| compound | symmetry | method | volume [Å³/atom] | expt. |
|---|---|---|---|---|
| NaAu2Si2 | I4/mmm | r²SCAN | 18.7 | - |
| half-Heusler PtTmSb | - | GGA-PBE | 23.5 | - |
| Al₂LaLi | Cmcm | r²SCAN | 24.5 | - |
| BeMgP₂ | C2 | LAK | 15.7 | - |
| SnMgGdLi | F-43m | r²SCAN | 22.2 | - |
| TiBa₃Te₅ | P6₃/mcm | GGA-PBE | 34.0 | - |
| TiBO₃ | C2/c | r2SCANh | 9.4 | TiBO3 (R-3c): volume = 9.42 Å³/atom (diffraction) |
| Ni3Bi | I4/mmm | r²SCAN | 16.4 | - |
| Mn2SbO6 | P42/mnm | GGA-PBE | 10.7 | - |
| delafossite LuAgO2 | R-3m | HSE06 | 15.8 | - |
| Os₃AuO₉ | P6/mmm | r²SCAN | 13.1 | - |
| Sb3B3O6(BO3)2 | Cm | GGA-PBE | 38.4 | - |
| TiW4 | R-3m | GGA-PBE | 16.0 | - |
| Ba2La2Co4O11 | Cmmm | r2SCAN+U | 12.8 | - |
| SnInGd₆ | Fm-3m | r²SCAN | 29.1 | - |
| Ba4Fe3PtO12 | Im-3 | GGA-PBE | 12.8 | - |